compound  space group  case  method  remark  result  experiment
YNi2GeAs  I4mm, #107  on the lattice of YNi2GeP  WC  -  theoretical band gap 0.0 eV  -
FeRh2In  Fm-3m, #225  -  BLYP  -  net spin moment 1.0 μB/atom  -
MgMoO4  Cmcm, #63  -  PBEsol  -  lowest q = 0 optical phonon frequency ν_opt (minus sign if imaginary) 105.8 cm⁻¹; average κL at 300 K 7.084 W m⁻¹ K⁻¹; directionally averaged lattice thermal conductivity at 300 K without isotope scattering 7.240 W m⁻¹ K⁻¹  -
AlB2P3  P3m1  at 10 GPa  PET-MAD-S 1.6 (machine-learned potential)  -  volume per atom 13 Å³/atom  -
CrSi2  P4/mmm, #123  -  r2SCAN  not the ground state; without LO-TO splitting  top zone-centre optical mode 497 cm⁻¹  CrSi2 (P6422): highest zone-centre phonon 456 cm⁻¹ (single crystal, 295 K, circularly polarised Raman)
Be2F3I  Cm, #8  -  PET-MAD-S 1.6+D3(BJ) (machine-learned potential)  -  compression modulus 14 GPa  -
ZrGaAl  Pmma, #51  -  LDA  -  average DOS within approximately ±0.2 eV of the Fermi level 0.343 states/eV per atom  -
Na2PtI6  R-3  -1.5% uniaxial strain along [11-20]  rVV10  -  E(ε) − E(0) 0.472 meV/atom; uniaxial normal stress (compression negative) -0.287 GPa  -